Simulation summary

Calculations on HgF in #139 (at 2 GPa) with r2SCAN+D3(BJ) yield a volume per atom of 17.3 Å3/atom. Experiment gives HgF (I4/mmm) at ambient pressure a volume of 18.25 Å³/atom (diffraction). With PBEsol, we obtain for Ir5Re in #65 (+1.5% biaxial strain in the (001) plane) a volume per atom of 14.4 Å3/atom. With LDA, we obtain for MoZr2S6 in #12 (remark: doubtful) a volume per atom of 18.9 Å3/atom. Calculations on ZrGeO4 in #141 (+0.5% biaxial strain in the (001) plane) with PET-MAD-S 1.6 (machine-learned potential) yield a volume per atom of 11.9 Å3/atom. As measured, unstrained ZrGeO4 (I41/a) has a volume of 10.41 Å³/atom (diffraction). With r2SCAN+rVV10, we obtain for SnAg4Ni in #12 a volume per atom of 16.7 Å3/atom. With r2SCAN, we obtain for fct PtFe (at 3 GPa) a volume per atom of 13.7 Å3/atom. Experimentally, PtFe (P4/mmm) at ambient pressure has a volume of 13.70 Å³/atom (diffraction). Calculations on TiAg2BeS4 in #121 (-1% uniaxial strain along [100]) with r2SCAN yield a volume per atom of 20.2 Å3/atom. Calculations on Hf2CP in #194 with LAK yield a volume per atom of 15.4 Å3/atom. Calculations on ordered Sn0.2Ge0.8 in #74 (+1.2% biaxial strain in the (100) plane) with GFN1-xTB (tight binding) yield a volume per atom of 26.0 Å3/atom. Calculations on Zn2Ru in #123 with PBEsol yield a volume per atom of 16.7 Å3/atom. With HSE06, we obtain for InZrSc2O in #123 a volume per atom of 17.6 Å3/atom. With PET-OMAD-S (machine-learned potential), we obtain for Sc2S2Te in Immm (+4.5% biaxial strain in the (100) plane) a volume per atom of 25.8 Å3/atom. With PBEsol+U, we obtain for Y2CuZnBi2O2 in P-4m2 a volume per atom of 19.4 Å3/atom. Calculations on Na2AuCoO4 in Pm with r2SCANh yield a volume per atom of 13.8 Å3/atom. With MACE-MPA-0 (machine-learned potential), we obtain for SrBi2Sc2O7 in R32 a volume per atom of 19.6 Å3/atom. Calculations on Sn8Cu2AuIn in #139 with r2SCAN+rVV10 yield a volume per atom of 24.6 Å3/atom.